First-principles data

B1 YAs (-1.5% uniaxial strain along [001]) was studied in DFT (PBE), where its DOS near E$_{F}$ (about ±0.2 eV) equals 0.111 states/eV per atom, its strain-induced change in total energy equals 3.206 meV atom⁻¹ and its stress along the uniaxial loading direction (positive for tension) equals -2.825 GPa.
TaNbRu$_{6}$ (P4/mmm) (-1.6% biaxial strain in the (001) plane) was studied in DFT (PBE), where its DOS near E$_{F}$ (about ±0.2 eV) equals 1.092 states/eV per atom.
WMoN$_{2}$ (P3m1) (at 4 GPa) was studied in r2SCAN meta-GGA, where its DOS near E$_{F}$ (about ±0.2 eV) equals 0.306 states/eV per atom.
hcp Fe was studied in DFT-LDA, where its DOS near E$_{F}$ (about ±0.2 eV) equals 1.190 states/eV per atom and its average electron speed at the Fermi level equals 3.803 10⁵ m/s.
Cs2TlMnH6 (Fm-3m) was studied in revPBE, where its DOS near E$_{F}$ (about ±0.2 eV) equals 0.249 states/eV per atom, its electron spin polarization in an energy window around E$_{F}$ equals 5.66 % and its maximum site-projected spin moment equals 2.737 μ_B.
BaFeCoAs2 (I-4m2) (+2% biaxial strain in the (001) plane, other dimensions held) was studied in DFT (PBE), where its DOS near E$_{F}$ (about ±0.2 eV) equals 0.621 states/eV per atom, its strain-induced change in total energy equals 9.220 meV atom⁻¹ and its avg. in-plane stress (+ = tension) equals 3.602 GPa.
Within DFT-LDA, YNi$_{2}$B$_{2}$C (I4/mmm) is found to have a DOS near E$_{F}$ (about ±0.2 eV) of 0.469 states/eV per atom.
TiW$_{4}$Ru$_{5}$ (P4/mmm) (+2.4% biaxial strain in the (001) plane) was studied in revTPSS, where its DOS near E$_{F}$ (about ±0.2 eV) equals 0.879 states/eV per atom and its avg. in-plane stress (+ = tension) equals 9.416 GPa.
Within DFT-LDA, V$_{2}$S$_{5}$ (Cmmm) (at 1.5 GPa) is found to have a DOS near E$_{F}$ (about ±0.2 eV) of 0.727 states/eV per atom and a maximum site-projected spin moment of 0.002 μ_B.
Within optB88-vdW, CoPd2NiGe4 (Pm) (+0.75% uniaxial strain along [001]) is found to have a DOS near E$_{F}$ (about ±0.2 eV) of 0.316 states/eV per atom.
Within DFT (PBE), IrRh$_{2}$Sn (I4/mmm) (+3.6% uniaxial strain along [001], other dimensions held) is found to have a DOS near E$_{F}$ (about ±0.2 eV) of 1.307 states/eV per atom, an average electron speed at the Fermi level of 2.026 10⁵ m/s, a strain-induced change in total energy of 19.17 meV atom⁻¹ and a stress along the uniaxial loading direction (positive for tension) of 10.43 GPa.
Within vdW-DF-C09, NiFe (C2/m) is found to have a DOS near E$_{F}$ (about ±0.2 eV) of 0.878 states/eV per atom, an average electron speed at the Fermi level of 3.017 10⁵ m/s, an electron spin polarization in an energy window around E$_{F}$ of -61.68 % and a maximum site-projected spin moment of 2.590 μ_B. When NiFe (alloy, Fm-3m) is measured, the ordered moment is 2.6 μB (for Fe, neutron diffuse scattering).
Within DFT (PBEsol), Sr2ZrCrO6 (P4/mmm) is found to have a DOS near E$_{F}$ (about ±0.2 eV) of 0.389 states/eV per atom, an electron spin polarization in an energy window around E$_{F}$ of 99.99 % and a maximum site-projected spin moment of 1.844 μ_B.
Na$_{4}$RuPtSb$_{4}$ (C2/m) was studied in BLYP, where its DOS near E$_{F}$ (about ±0.2 eV) equals 0.459 states/eV per atom.
tetragonal TiH$_{2}$ (+1% biaxial strain in the (110) plane, other dimensions held) was studied in revPBE, where its DOS near E$_{F}$ (about ±0.2 eV) equals 0.545 states/eV per atom, its average electron speed at the Fermi level equals 1.934 10⁵ m/s, its strain-induced change in total energy equals 1.474 meV atom⁻¹ and its avg. in-plane stress (+ = tension) equals 2.673 GPa.
Within DFT-LDA, Li$_{3}$Ag (Fm-3m) (+0.8% biaxial strain in the (001) plane) is found to have a DOS near E$_{F}$ (about ±0.2 eV) of 0.378 states/eV per atom and an average electron speed at the Fermi level of 7.351 10⁵ m/s.
HgSe (P6$_{3}$/mmc) was studied in PBE+D3(BJ), where its DOS near E$_{F}$ (about ±0.2 eV) equals 0.316 states/eV per atom, its average electron speed at the Fermi level equals 5.081 10⁵ m/s and its total energy per atom referenced to the zinc-blende (B3) structure equals 139.4 meV atom⁻¹.
LiRhGa$_{2}$ (Fm-3m) was studied in r2SCAN meta-GGA, where its DOS near E$_{F}$ (about ±0.2 eV) equals 0.347 states/eV per atom, its average electron speed at the Fermi level equals 9.012 10⁵ m/s, its isotropic shear modulus μ (Hill approximation) equals 41.37 GPa, its VRH Young's modulus equals 111.6 GPa, its elastic constant C$_{11}$ equals 139.2 GPa and its elastic constant C$_{12}$ equals 115.6 GPa.
CuZr (Cm) (-1.5% biaxial strain in the (010) plane) was studied in DFT (PBEsol), where its DOS near E$_{F}$ (about ±0.2 eV) equals 0.988 states/eV per atom, its strain-induced change in total energy equals 4.541 meV atom⁻¹ and its avg. in-plane stress (+ = tension) equals -2.960 GPa.
A 2D slab of YCl (+1.2% biaxial strain in its plane) was studied in DFT (PBEsol), where its DOS near E$_{F}$ (about ±0.2 eV) equals 1.684 states/eV per atom, its strain-induced change in total energy equals 2.550 meV atom⁻¹ and its mean in-plane 2D stress (positive = tensile) equals 0.862 N/m.
AuAgAl (R3m) (+2.4% shear strain between [0001] and [11-20]) was studied in DFT (PBE), where its DOS near E$_{F}$ (about ±0.2 eV) equals 0.268 states/eV per atom, its average electron speed at the Fermi level equals 10.53 10⁵ m/s, its strain-induced change in total energy equals 1.052 meV atom⁻¹ and its σ$_{shear}$ equals 0.850 GPa.
InAuO (Cmme) was studied in PBE+D4, where its DOS near E$_{F}$ (about ±0.2 eV) equals 0.077 states/eV per atom.
Within r2SCAN meta-GGA, Ni3Ag3Sn2 (P4mm) (+1.5% shear strain between [110] and [001]) is found to have a DOS near E$_{F}$ (about ±0.2 eV) of 0.538 states/eV per atom.
CuZn$_{2}$Te$_{3}$ (P3m1) (at 2 GPa) was studied in PBE+D3+SOC, where its DOS near E$_{F}$ (about ±0.2 eV) equals 0.373 states/eV per atom.
GaFeO$_{3}$ (Pm-3m) was studied in r2SCAN meta-GGA, where its DOS near E$_{F}$ (about ±0.2 eV) equals 0.340 states/eV per atom, its electron spin polarization in an energy window around E$_{F}$ equals -22.55 % and its maximum site-projected spin moment equals 2.988 μ_B. In experiments on GaFeO3 (Pna21), the ordered moment is 3.9 μB (for Fe, Fe1 site).
Within revPBE, TaNbC$_{2}$ (P-6m2) (+1.6% biaxial strain in the (0001) plane) is found to have a DOS near E$_{F}$ (about ±0.2 eV) of 0.450 states/eV per atom, an average electron speed at the Fermi level of 6.079 10⁵ m/s, a strain-induced change in total energy of 10.63 meV atom⁻¹ and an avg. in-plane stress (+ = tension) of 7.827 GPa.
Ru3Co2Ni (P-3m1) (on the lattice of Fe3Co2Ni) was studied in DFT (PBE), where its DOS near E$_{F}$ (about ±0.2 eV) equals 1.246 states/eV per atom, its electron spin polarization in an energy window around E$_{F}$ equals -4.42 % and its maximum site-projected spin moment equals 0.990 μ_B.
PbGa (I-4m2) was studied in DFT (PBEsol), where its DOS near E$_{F}$ (about ±0.2 eV) equals 0.597 states/eV per atom and its average electron speed at the Fermi level equals 10.17 10⁵ m/s.
Within DFT (PBEsol), In (Fm-3m) is found to have a DOS near E$_{F}$ (about ±0.2 eV) of 0.468 states/eV per atom, an average electron speed at the Fermi level of 14.35 10⁵ m/s, an elastic constant C$_{11}$ of 44.51 GPa, an elastic constant C$_{12}$ of 45.17 GPa and an elastic constant C$_{44}$ of 10.55 GPa.
NaGaSSe (P-6m2) was studied in PBE+D3(BJ), where its DOS near E$_{F}$ (about ±0.2 eV) equals 0.472 states/eV per atom.
MgCuSbBr (P4/mmm) was studied in DFT-LDA, where its DOS near E$_{F}$ (about ±0.2 eV) equals 0.552 states/eV per atom and its average electron speed at the Fermi level equals 4.894 10⁵ m/s.
ZrMoN2 (P-6m2) was studied in DFT (PBE), where its DOS near E$_{F}$ (about ±0.2 eV) equals 0.421 states/eV per atom and its average electron speed at the Fermi level equals 2.431 10⁵ m/s.